1. CaMgCu (100) surface [#57], 11.4 Å thin film: DFT-HSE06 (remark: doubtful) DOS near E$_{F}$ (about ±0.2 eV) 0.438 states/eV per atom
2. LaAuAl3Ga3 [P4mm]: DFT-r2SCAN cell volume per atom 19.7 A^3/atom
3. Sc$_{5}$Al$_{3}$ (110) surface [#123], 11.0 Å thin film: DFT-r2SCAN surface energy per unit area 1.33 J/m²
4. MgF$_{2}$, (110) slab, about 10 Å thick, with hydrogen in place of the outermost fluorine: DFT-HSE06 calculated lowest direct bandgap 6.174 eV
5. PdAgS$_{4}$ [#13], neutral antisite S on the Pd sublattice ($\mathrm{S_{Pd}}$), 24 atoms per supercell: TASK (remark: doubtful: the cell's symmetry or starting geometry may have kept it from a lower structure) DOS near E$_{F}$ (about ±0.4 eV) 0.462 states/eV per atom
6. Cs$_{2}$RbOCl [#63], P substitutional on O ($\mathrm{P_{O}}$), 1 in every 6 substituted: HISS calculated maximum bandgap in the neighbourhood of the Fermi energy 1.820 eV, calculated energy gap between occupied and unoccupied states 1.820 eV, net spin magnetisation per cell 1 Bohr magnetons, maximum local spin moment 0.744 Bohr magnetons
7. RhAsTe, (001) slab, about 12 Å thick, with bismuth in place of the outermost arsenic: DFT-PBEsol (remark: doubtful: the gap is so narrow that the bands may be crossed or inverted) calculated band-gap energy 0.09 eV
8. RuRhAl$_{12}$ [#38], neutral interstitial B ($\mathrm{B_{i}}$), 28 atoms per supercell: mBEEF DOS near E$_{F}$ (about ±0.4 eV) 0.301 states/eV per atom
9. Sc$_{3}$Ag$_{2}$Ga$_{4}$ [#12]: DFT-HSE06 (remark: doubtful: it includes the strain energy of another functional's geometry) formation enthalpy -0.54 eV per atom
10. La$_{2}$RhCo$_{3}$As$_{4}$ [#21]: AM05 DOS near E$_{F}$ (about ±0.4 eV) 0.660 states/eV per atom, spin polarisation near the Fermi level 0.92 %, maximum local spin moment 0.863 Bohr magnetons
11. K$_{2}$TlBr$_{3}$ (001) surface [#71], 7.0 Å thin film: DFT-PBEsol E$_{vac}$ − E$_{VBM}$ 4.70 eV
12. SrHOBr [P63mc], (11-20) surface, 6.2 Å film: DFT-HSE06 E$_{vac}$ − E$_{VBM}$ 6.91 eV
13. ordered Ta$_{0.875}$Nb$_{0.125}$C [#10], neutral vacant Ta site ($\mathrm{Va_{Ta}}$) (site 3 of 5), 32-atom simulation cell, with respect to the elemental phases: AM05 (remark: doubtful: it includes the strain energy of another functional's geometry) defect formation energy 4.98 eV
14. Cd$_{2}$HgZn$_{2}$S$_{5}$ (010) surface [#8], 7.9 Å thin film: DFT (LDA) (remark: doubtful: it includes the strain energy of another functional's geometry) surface energy per unit area 0.49 J/m²
15. ScNiC$_{2}$, (100) slab, about 8 Å thick, with cobalt in place of the outermost nickel: DFT-PBEsol average nearest-neighbor distance 1.736 Å, thickness t measured between outermost atomic centres 6.674 Å, substituent–host nearest-neighbor distance in the film 1.958 Å
16. MgHg2S3 [Imm2], (010) surface, 12.3 Å film: DFT (LDA) surface energy per unit area 0.38 J/m²
17. L21 TaCo$_{2}$Al: DFT-PBEsol a-axis length 5.888 Å [observed: a = 5.93 Å (L2_1)]
18. Hf$_{2}$Zr$_{7}$ [#189], Ti substitutional on Zr ($\mathrm{Ti_{Zr}}$) (11-fold site), 1 in every 21 substituted: SevenNet-0 (machine-learned potential) energy of substitution 0.01 eV
19. ScGe [Pnma]: PET-MAD-S 1.6 (machine-learned potential) formation enthalpy -0.89 eV per atom
20. In3GaN4 [P-4m2], neutral N interstitial, 32-atom cell, from the pure elements: GAM (remark: doubtful: it includes the strain energy of another functional's geometry) defect formation energy 4.04 eV
21. MgSnIn$_{4}$S$_{8}$ [#160], Hg substitutional on In ($\mathrm{Hg_{In}}$) (6-fold site), 1 in every 8 substituted: DFT-r2SCAN energy of substitution 1.27 eV
22. Ta8Nb3 [C2/m], (001) surface, 10.9 Å film: DFT-r2SCAN electron work function 3.75 eV
23. RhPtGe [#216]: DFT-r2SCAN cell volume per atom 15.9 A^3/atom
24. Hf$_{3}$Zr$_{2}$S$_{8}$Te$_{2}$, 2D sheet: rev-vdW-DF2 E$_{vac}$ − E$_{VBM}$ 5.39 eV
25. CuAu-ordered CuInS$_{2}$, Se substitutional on In ($\mathrm{Se_{In}}$), 1 in every 8 substituted: MS-PBEl calculated maximum bandgap in the neighbourhood of the Fermi energy 0.459 eV, calculated energy gap between occupied and unoccupied states 0.000 eV [observed: undoped CuInS2 (I-42d): band gap = 1.56 eV (powder, optical transmission)]
26. Y$_{2}$Au$_{2}$Bi (100) surface [#127], 7.9 Å thin film: HSE12 electron work function 3.75 eV
27. delafossite AgAlO$_{2}$ [#166], Sb substitutional on Al ($\mathrm{Sb_{Al}}$), 1 in every 16 substituted: DFT-HSE06 calculated maximum bandgap in the neighbourhood of the Fermi energy 2.099 eV, calculated energy gap between occupied and unoccupied states 0.000 eV [observed: undoped AgAlO2 (3-layer polytype, R-3m): band gap = 3.2 eV (powder, diffuse reflectance)]
28. YSeF [#194]: r²SCAN+SOC calculated band-gap energy 2.10 eV
29. YScN$_{2}$ [#10], O substitutional on N ($\mathrm{O_{N}}$) (site 2 of 4), 1 in every 12 substituted: optB88-vdW calculated maximum bandgap in the neighbourhood of the Fermi energy 0.218 eV, calculated energy gap between occupied and unoccupied states 0.000 eV
30. CaRhGeSi2 [I4mm], neutral Ge vacancy, 25-atom cell, from the pure elements: DFT-PBEsol defect formation energy 1.98 eV
31. RuWO5 [Pmma], (100) surface, 5.8 Å film: mBEEF DOS near E$_{F}$ (about ±0.2 eV) 0.587 states/eV per atom
32. Zr2NbTe6 [C2/m]: rVV10 formation enthalpy -0.65 eV per atom